Formula  Space group  Case  Theory  Remark  Result  measured
orthorhombic lutetium ruthenium silicide (Lu2Ru3Si5)  Ibam, #72  -  r²SCAN  -  average volume per atom 15.8 Å³/atom  Lu2Ru3Si5 (P4/mnc): volume 15.69 Å³/atom (diffraction)
trigonal scandium copper sulfide (ScCuS2)  P3m1, #156  -  WC  -  ΔH_f -1.45 eV per atom  -
orthorhombic barium strontium titanium oxide (BaSrTi2O6)  Amm2, #38  -  PET-OMat-S (machine-learned potential)  -  average volume per atom 12.9 Å³/atom  -
monoclinic hafnium zirconium sulfide (HfZrS4)  P2/m, #10  -1% biaxial strain in the (100) plane  GGA-PBEsol  -  orientationally averaged effective hole mass (harmonic average) 0.595 mₑ  -
SnSSe  R3m  on the lattice of WSSe  r2SCAN+rVV10  -  DOS near E_F (about ±0.2 eV) 0.505 states/eV per atom; Fermi velocity averaged over the Fermi surface 5.896 10⁵ m/s  -
SnSi3O8  Immm  -  GGA-PBEsol  -  ⟨ε_∞⟩ 3.771; orientationally averaged refractive index in the long-wavelength limit 1.942  -
rhombohedral Mn-Co-In-Al compound Mn2Co4InAl  R-3m, #166  -  MACE-MPA-0 (machine-learned potential)  -  frequency of the lowest Γ-point optical mode (negative values denote imaginary frequencies) 124.2 cm⁻¹  -
tetragonal sodium copper oxide (NaCuO)  I4/mmm, #139  -3.6% biaxial strain in the (001) plane  GGA-PBE  -  theoretical electronic band gap 1.31 eV  -
Al4P3N  P-43m  -  GGA-PBEsol  -  ΔH_f -0.64 eV per atom  -
monoclinic Na5Cl3I2  C2/m, #12  -  GGA-PBE  doubtful  orientationally averaged effective hole mass (harmonic average) 1.130 mₑ  -
Li2HfF6  P-31m  -  GGA-PBEsol  -  frequency of the lowest Γ-point optical mode (negative values denote imaginary frequencies) 157.4 cm⁻¹; ⟨ε_∞⟩ 2.319; orientationally averaged refractive index in the long-wavelength limit 1.523; extraordinary minus ordinary refractive index 0.009  -
tetragonal silver hafnium oxide (Ag2Hf2O5)  P4/mmm, #123  on the lattice of Na2Hf2O5  GGA-PBE  -  mean nearest-neighbour distance 2.167 Å; first-shell ⟨d⟩ at the Ag site 3.020 Å  -